ilmenite-type lithium metaarsenate by mBJ => theoretical band gap 5.72 eV
BAlN2 (P3m1), (11-20) surface, 8.6 Å film by HSE06 => theoretical band gap 3.80 eV
YLuCl6 (C2) by HSE03 => theoretical band gap 5.81 eV
alpha-calcium hydride (010), 3.5 Å thick film by HSE06@PBE => theoretical band gap 4.86 eV
magnesium metagermanate (MgGeO3) (C2/m), (100)-oriented surface, 11.6 Å thick film by r²SCAN => theoretical band gap 2.25 eV; vs expt.: bulk MgGeO3 (Pbca): optical gap 5.68 eV (polycrystal, 295 K, diffuse reflectance)
ThCo2Si2 (I4/mmm) by PBEsol => theoretical band gap 0.00 eV
ordered MgSe0.75Te0.25 (010) (Cm), 4.3 Å thick film by LDA => theoretical band gap 3.03 eV
PdAu (11-20) (R-3m), 9.8 Å thick film by rSCAN => theoretical band gap 0.00 eV
NaSc2AgO4 (C2/m), (010) surface, 4.8 Å film by PBEsol => theoretical band gap 1.60 eV
ordered In0.5Ga0.5S0.5Se0.5 (R3m), nanosheet, number of layers: 3 by rev-vdW-DF2 => theoretical band gap 0.82 eV
Pt6Si3Ge (C2/m) by PBEsol => theoretical band gap 0.00 eV
YSc2Al2N5 (C2/m) by PBE0 => theoretical band gap 2.42 eV
α-tin monosulfide (010), 4.0 Å thick film by HSE06 => theoretical band gap 1.86 eV; vs expt.: bulk SnS (herzenbergite, Pnma): band gap 1.1 eV (indirect)
diamond (carbon), (111)-oriented surface, hydrogen-terminated film, 6.2 Å thick by PBE => theoretical band gap 2.89 eV; vs expt.: bulk C (diamond, Fd-3m): band gap 5.4 eV (298 K)
ordered Ga0.2Al0.8Sb (100) (Imm2), 8.7 Å thick film by rev-vdW-DF2 => theoretical band gap 0.78 eV; vs expt.: Ga0.2Al0.8Sb (alloy, F-43m): band gap 1.49 eV (300 K, cast ingot, p-type 8.6e17 to 2.8e18 cm-3, optical)
InAl2AsSb2 (P3m1) by WC => theoretical band gap 0.00 eV
Ni2In3, (0001)-oriented film, ~10 Å thick, outermost In replaced by Ga by vdW-DF => theoretical band gap 0.00 eV
antimony selenide (Sb2Se3) (Pnma) by vdW-DF-cx => theoretical band gap 0.74 eV; vs expt.: band gap 1.2 eV (orthorhombic)
β-Ge3N4 (P63/m) by PBEsol => theoretical band gap 1.71 eV
YIn2N3 (Immm), (010) surface, 4.8 Å film by PW91 => theoretical band gap 0.52 eV
boron nitride (BN) (P-6m2), nanosheet, number of layers: 3 by HSEsol => theoretical band gap 5.67 eV; vs expt.: BN (P-6m2): optical gap 6.15 eV (nanostructure, 1 layer, 4 K, deep-UV reflectance contrast)
ordered Mg0.5Cd0.25Zn0.25O (P3m1) by HSE06@PBE => theoretical band gap 2.13 eV
ordered MoSe0.5S1.5 (Cm) by PBE0@PBE => theoretical band gap 1.91 eV; vs expt.: MoSe0.5S1.5 (alloy, P63/mmc): optical gap 1.79 eV (1 layer, photoluminescence)
SrCaPCl (110) (P4/mmm), 12.1 Å thick film by PBEsol+D3(BJ) => theoretical band gap 0.72 eV
HfSn3O8 (P2/m) by LDA => theoretical band gap 1.53 eV
ordered GaP0.5Sb0.5, (11-20)-oriented film, with a thickness of about 8 Å by LDA => theoretical band gap 1.02 eV
Zr2HfGeO8 (I-4) by PBEsol => theoretical band gap 4.18 eV
ordered Ga0.2Al0.8As (100) (I-4), 18.0 Å thick film by r²SCAN => theoretical band gap 0.84 eV
NbOI2 (C2) by r²SCAN+D3(BJ) => theoretical band gap 1.08 eV; vs expt.: NbOI2 (C2): optical gap 1.74 eV (nanostructure, 100 nm, optical absorption)
ordered Sn0.5Si0.5O2 (P21/c) by HSE06 => theoretical band gap 3.99 eV
NaBeAs (11-20) (P63/mmc), 3.8 Å thick film by LAK => theoretical band gap 2.02 eV
ordered Ge1.5Sn0.5SiN4 (R-3m) by HSE03 => theoretical band gap 2.23 eV